cubic BaTiO$_3$ (Pm$\bar{3}$m, No. 221) / PBE / Poisson's ratio (Hill average): 0.232 / longitudinal speed of sound in a polycrystal: 7.152 km/s / transverse speed of sound in a polycrystal: 4.224 km/s / elastic Debye temperature: 592.8 K [observed: BaTiO3 (P4mm): Poisson's ratio 0.31 (polycrystal), longitudinal speed of sound 5.5 km/s, transverse speed of sound 2.9 km/s]
cubic Sr2Si (Fm-3m) / PBE / Poisson's ratio (Hill average): 0.246 / longitudinal speed of sound in a polycrystal: 4.167 km/s / transverse speed of sound in a polycrystal: 2.419 km/s / elastic Debye temperature: 239.7 K
cubic perovskite RbMgF3 (Pm-3m) / PBEsol / Poisson's ratio (Hill average): 0.237 / longitudinal speed of sound in a polycrystal: 5.668 km/s / transverse speed of sound in a polycrystal: 3.328 km/s / elastic Debye temperature: 462.4 K
Ge / LDA / Poisson's ratio (Hill average): 0.197 / Vickers hardness (empirical estimate): 8.339 GPa / longitudinal speed of sound in a polycrystal: 5.150 km/s / transverse speed of sound in a polycrystal: 3.163 km/s / elastic Debye temperature: 371.8 K [observed: Poisson's ratio 0.28, Knoop hardness 780 kgf/mm² (diamond, 300 K), longitudinal speed of sound 5.41 km/s, transverse speed of sound 3.26 km/s, Debye temperature 366 K]
CdFeO$_2$ (P4/mmm, No. 123) / LDA / Poisson's ratio (Hill average): 0.342 / longitudinal speed of sound in a polycrystal: 5.604 km/s / transverse speed of sound in a polycrystal: 2.746 km/s / elastic Debye temperature: 412.7 K
3C-SiC / RPBE / Poisson's ratio (Hill average): 0.153 / Vickers hardness (empirical estimate): 28.70 GPa / longitudinal speed of sound in a polycrystal: 12.20 km/s / transverse speed of sound in a polycrystal: 7.807 km/s / elastic Debye temperature: 1160 K [observed: Poisson's ratio 0.21 (β, ceramic), Vickers hardness 26 GPa (β), longitudinal speed of sound 11.2 km/s (cubic), Debye temperature 1200 K (3C, 300 K); SiC (phase not stated): transverse speed of sound 7.43 km/s (ultrasonic)]
RbKCa2F6 (Fm-3m) / vdW-DF2 / Poisson's ratio (Hill average): 0.274 / longitudinal speed of sound in a polycrystal: 5.518 km/s / transverse speed of sound in a polycrystal: 3.079 km/s / elastic Debye temperature: 386.3 K
Cs$_3$P (Fm$\bar{3}$m, No. 225), at 2 GPa / LDA / Poisson's ratio (Hill average): 0.372
ordered Mg$_{0.75}$Zn$_{0.25}$O (Pm$\bar{3}$m, No. 221) / PBEsol / Poisson's ratio (Hill average): 0.228 / longitudinal speed of sound in a polycrystal: 8.391 km/s / transverse speed of sound in a polycrystal: 4.981 km/s / elastic Debye temperature: 776.5 K
CsLiCrO$_4$ (F$\bar{4}$3m, No. 216) / AM05 / Poisson's ratio (Hill average): 0.401 / longitudinal speed of sound in a polycrystal: 3.775 km/s / transverse speed of sound in a polycrystal: 1.534 km/s / elastic Debye temperature: 193.1 K
K$_2$SbNbO$_6$ (Fm$\bar{3}$m, No. 225) / PBE / Poisson's ratio (Hill average): 0.206 / longitudinal speed of sound in a polycrystal: 7.787 km/s / transverse speed of sound in a polycrystal: 4.738 km/s / elastic Debye temperature: 657.8 K
gray tin (Sn) / LDA / Poisson's ratio (Hill average): 0.280 / Vickers hardness (empirical estimate): 3.512 GPa / longitudinal speed of sound in a polycrystal: 3.609 km/s / transverse speed of sound in a polycrystal: 1.994 km/s / elastic Debye temperature: 204.8 K [observed: Debye temperature 210 K (gray); Sn (I41/amd): Vickers hardness 7 kgf/mm² (microhardness), longitudinal speed of sound 3.32 km/s (293 K, isotropic solid), transverse speed of sound 1594 m/s (293 K); Sn (tetragonal, I41/amd): Poisson's ratio 0.33 (298 K)]
Hf4CoIr3Sb4 (P-43m) / LDA / Poisson's ratio (Hill average): 0.306 / longitudinal speed of sound in a polycrystal: 4.748 km/s / transverse speed of sound in a polycrystal: 2.511 km/s / elastic Debye temperature: 310.8 K
TiSiO$_4$ (F$\bar{4}$3m, No. 216) / PBE+U / Poisson's ratio (Hill average): 0.392 / longitudinal speed of sound in a polycrystal: 8.890 km/s / transverse speed of sound in a polycrystal: 3.747 km/s / elastic Debye temperature: 457.1 K
CsLiWO4 (F-43m) / r2SCAN / Poisson's ratio (Hill average): 0.329 / longitudinal speed of sound in a polycrystal: 3.614 km/s / transverse speed of sound in a polycrystal: 1.823 km/s / elastic Debye temperature: 219.0 K
cubic BaSnO3 (Pm-3m), started as Pm-3m / PBEsol / Poisson's ratio (Hill average): 0.234 / longitudinal speed of sound in a polycrystal: 6.238 km/s / transverse speed of sound in a polycrystal: 3.676 km/s / elastic Debye temperature: 501.8 K [observed: Poisson's ratio 0.22 (cubic, ceramic), longitudinal speed of sound 6150 m/s, or 6.15 km/s (cubic, single crystal, 298 K), transverse speed of sound 3814 m/s (ceramic, 95% dense, ultrasonic pulse-echo), Debye temperature 497 K (cubic, single crystal, calorimetric, undoped, flux-grown, specific heat)]
rock-salt ScN (Fm$\bar{3}$m, No. 225), on the lattice of HfN / AM05 / Poisson's ratio (Hill average): 0.187 / longitudinal speed of sound in a polycrystal: 9.842 km/s / transverse speed of sound in a polycrystal: 6.105 km/s / elastic Debye temperature: 893.7 K [observed: unstrained ScN (Fm-3m): Debye temperature 721 K]
SrSnO$_3$ (Pm$\bar{3}$m, No. 221), on the lattice of SrTiO3 / r2SCAN / Poisson's ratio (Hill average): 0.289 / longitudinal speed of sound in a polycrystal: 8.041 km/s / transverse speed of sound in a polycrystal: 4.377 km/s / elastic Debye temperature: 635.2 K
rock-salt BaO (Fm$\bar{3}$m, No. 225) / PBE / Poisson's ratio (Hill average): 0.282 / longitudinal speed of sound in a polycrystal: 4.453 km/s / transverse speed of sound in a polycrystal: 2.452 km/s / elastic Debye temperature: 292.0 K [observed: Poisson's ratio 0.282 (rock salt, 280 K, adiabatic, Hill average of single-crystal constants, ultrasonic pulse), longitudinal speed of sound 4.528 km/s (rock salt, 296 K, adiabatic, Hill average of single-crystal constants, ultrasonic pulse), transverse speed of sound 2.436 km/s (rock salt, single crystal, 298 K, Hill average from single-crystal constants, ultrasonic pulse), Debye temperature 290.9 K (rock salt, 298 K, from elastic constants, Hill average of single-crystal elastic constants, ultrasonic pulse)]
AuCu3-type ScIn$_3$ / PBEsol / Poisson's ratio (Hill average): 0.319 / longitudinal speed of sound in a polycrystal: 3.721 km/s / transverse speed of sound in a polycrystal: 1.917 km/s / elastic Debye temperature: 227.7 K
antifluorite Mg$_2$Sn / PBEsol / Poisson's ratio (Hill average): 0.235 / longitudinal speed of sound in a polycrystal: 4.747 km/s / transverse speed of sound in a polycrystal: 2.795 km/s / elastic Debye temperature: 313.1 K [observed: Debye temperature 340 K (from elastic constants, from measured elastic constants)]
sulvanite-type Cu3TaS4 (P-43m) / r²SCAN+rVV10 / Poisson's ratio (Hill average): 0.244 / longitudinal speed of sound in a polycrystal: 4.027 km/s / transverse speed of sound in a polycrystal: 2.342 km/s / elastic Debye temperature: 284.0 K
Cs$_2$AgYF$_6$ (Fm$\bar{3}$m, No. 225) / PBEsol (remark: doubtful) / Poisson's ratio (Hill average): 0.382 / longitudinal speed of sound in a polycrystal: 3.425 km/s / transverse speed of sound in a polycrystal: 1.495 km/s / elastic Debye temperature: 187.2 K
SrSe (Fm$\bar{3}$m, No. 225), on the lattice of SrTe / LDA / Poisson's ratio (Hill average): 0.128 / longitudinal speed of sound in a polycrystal: 3.373 km/s / transverse speed of sound in a polycrystal: 2.204 km/s / elastic Debye temperature: 220.0 K
Ti$_4$C$_3$N (Pm$\bar{3}$m, No. 221) / PBE / Poisson's ratio (Hill average): 0.199 / longitudinal speed of sound in a polycrystal: 10.17 km/s / transverse speed of sound in a polycrystal: 6.234 km/s / elastic Debye temperature: 950.6 K
ScAl2 (Fd-3m), on the lattice of YAl2 / PBE / Poisson's ratio (Hill average): 0.162 / longitudinal speed of sound in a polycrystal: 6.582 km/s / transverse speed of sound in a polycrystal: 4.181 km/s / elastic Debye temperature: 501.4 K
Lu$_2$ZnS$_4$ (Fd$\bar{3}$m, No. 227) / PBEsol / Poisson's ratio (Hill average): 0.316 / longitudinal speed of sound in a polycrystal: 4.530 km/s / transverse speed of sound in a polycrystal: 2.349 km/s / elastic Debye temperature: 280.4 K
rock-salt RbF (Fm$\bar{3}$m, No. 225) / PBEsol / Poisson's ratio (Hill average): 0.287 / longitudinal speed of sound in a polycrystal: 3.507 km/s / transverse speed of sound in a polycrystal: 1.918 km/s / elastic Debye temperature: 227.1 K [observed: Poisson's ratio 0.276 (298.15 K), longitudinal speed of sound 3.42 km/s (rock salt, polycrystal), transverse speed of sound 1.828 km/s (rock salt, 295 K, Hill average of single-crystal constants, ultrasonic pulse), Debye temperature 228 K]
B3 AgCl / LDA / Poisson's ratio (Hill average): 0.487 / longitudinal speed of sound in a polycrystal: 3.204 km/s / transverse speed of sound in a polycrystal: 0.517 km/s / elastic Debye temperature: 60.89 K [observed: AgCl (phase not stated): Debye temperature 183 K (100 to 300 K, calorimetric, chosen to fit specific heat at 100-300 K); AgCl (rock salt, Fm-3m): Poisson's ratio 0.415 (293 K, Hill average of single-crystal constants, ultrasonic pulse), longitudinal speed of sound 3.132 km/s (293 K, Hill average of single-crystal constants, ultrasonic pulse), transverse speed of sound 1.194 km/s (295 K, Hill average of single-crystal elastic constants, ultrasonic pulse)]
vacancy-ordered double perovskite Cs2SnCl6 (Fm-3m) / PBEsol+D3(BJ) / Poisson's ratio (Hill average): 0.266 / longitudinal speed of sound in a polycrystal: 2.713 km/s / transverse speed of sound in a polycrystal: 1.533 km/s / elastic Debye temperature: 166.5 K
InP / r2SCAN / Poisson's ratio (Hill average): 0.274 / Vickers hardness (empirical estimate): 5.259 GPa / longitudinal speed of sound in a polycrystal: 4.875 km/s / transverse speed of sound in a polycrystal: 2.720 km/s / elastic Debye temperature: 305.5 K [observed: Poisson's ratio 0.36, Knoop hardness 535 kgf/mm² (cubic, 298 K), longitudinal speed of sound 5.13 km/s (zincblende, 300 K), transverse speed of sound 3.1 km/s, Debye temperature 420 K]
Y$_3$PbC (Pm$\bar{3}$m, No. 221) / LDA / Poisson's ratio (Hill average): 0.203 / longitudinal speed of sound in a polycrystal: 4.983 km/s / transverse speed of sound in a polycrystal: 3.042 km/s / elastic Debye temperature: 355.4 K